Simulation summary

crystal; symmetry; system; experiment; method; remark; result
ordered AlSe0.5S0.5; -; 2D slab, same cell size and shape as Ga2SeS; -; HSE06@PBE; doubtful; CBM depth below vacuum 3.7 eV
L12 PdCu3; Pm-3m, #221; -; volume = 12.56 Å³/atom (diffraction); OFR2; -; volume per atom 12 Å3/atom
pentaerythritol (C5H12O4); -; -; -; LDA; -; average electron effective mass 0.86 m0
InI; Fm-3m, #225; -; InI (Cmcm): volume = 37.35 Å³/atom (diffraction); HSE06; -; volume per atom 43 Å3/atom
PuOF; P4/nmm, #129; -; -; HSE06; -; max. atomic spin moment ms 4.425 Bohr magnetons
CsCuBr3; I4/mmm, #139; [001] axis strained uniaxially by +0.8%; unstrained CsCuBr3 (C2221): volume = 30.98 Å³/atom (diffraction); PBEsol; -; volume per atom 29 Å3/atom
CaSc2O4; Pnma; at 20 GPa; -; HSE06; -; theoretical minimum direct band gap 5.146 eV
RbCdInCl6; P312, #149; -; -; DD-r2SCANH; -; theoretical minimum direct band gap 7.009 eV
Sc2ZrNiCu2Ga3; Imm2, #44; -; -; r2SCAN; -; theoretical Eg 0.0 eV
Ba4AlInSn2Bi2; Pm; -; -; WC; -; density of electronic states g(E) within roughly 0.2 eV on either side of the Fermi level 0.152 states/eV per atom
antifluorite Mg2C; -; -0.75% biaxial strain parallel to (001); -; PBEsol+D3(BJ); -; "hole effective mass (harmonic mean over directions) 0.686 m0; ΔE vs. the undeformed cell 1.486 meV/atom; average of the two in-plane principal stresses (tension taken as positive) -2.356 GPa"
CsRb2CdF5; Immm, #71; -2.25% biaxial strain parallel to (100); -; GLLB-SC; -; average electron effective mass 0.69 m0
Pb2CdSnTe4; Cccm, #66; [100] axis strained uniaxially by +1.6%; -; r2SCAN; -; "maximum distance from Sn to its first-shell neighbors 3.203 Å; average lateral strain -0.486 %"
cubic PbTiO3; -; -; PbTiO3 (P4mm): volume = 12.66 Å³/atom (90 K, diffraction); PBEsol; -; volume per atom 12 Å3/atom
Sr3Mg2Ag2Bi4; P-3m1; -2.4% biaxial strain in the (0001) plane; -; SCAN0; -; theoretical Eg 0.9 eV
ReNi7; Fm-3m; -; -; LDA; -; "density of electronic states g(E) within roughly 0.2 eV on either side of the Fermi level 1.661 states/eV per atom; spin polarisation in the vicinity of the Fermi level -9.69 %; max. atomic spin moment ms 0.236 Bohr magnetons"
BaAuSn3; I4mm, #107; -2% biaxial strain parallel to (001); -; MACE-MPA-0 (machine-learned potential); -; "ΔE vs. the undeformed cell 3.229 meV/atom; average of the two in-plane principal stresses (tension taken as positive) -0.884 GPa"
ordered Cd0.5Hg0.5S; Pna2_1, #33; -; -; HSE06; -; theoretical Eg 1.3 eV
Co2PdFe2; C2/m, #12; -; -; PBEsol; -; average Fe-site bond length (12 nearest neighbors) 2.567 Å
Ne; Fm-3m; at 4 GPa; Ne (solid, Fm-3m) at ambient pressure: electron mass = 0.5 m_e (from Wannier series of methyl iodide impurity, impurity absorption spectra); r2SCAN+D3(BJ); -; average electron effective mass 0.71 m0
HgGeBi2; I-42d, #122; [110] axis strained uniaxially by +1.6%; -; PBEsol; -; "density of electronic states g(E) within roughly 0.2 eV on either side of the Fermi level 0.190 states/eV per atom; ΔE vs. the undeformed cell 1.055 meV/atom; uniaxial normal stress (compression negative) 0.582 GPa"
Ga5N4P; R3m, #160; -; -; r2SCAN+rVV10; -; density of electronic states g(E) within roughly 0.2 eV on either side of the Fermi level 0.046 states/eV per atom
Hf5Zn; P4/mmm, #123; -; -; r2SCAN; -; compression modulus 110 GPa
CuAg3; Pm-3m, #221; -; -; r2SCAN; -; average electron speed at the Fermi level 10.47 10⁵ m/s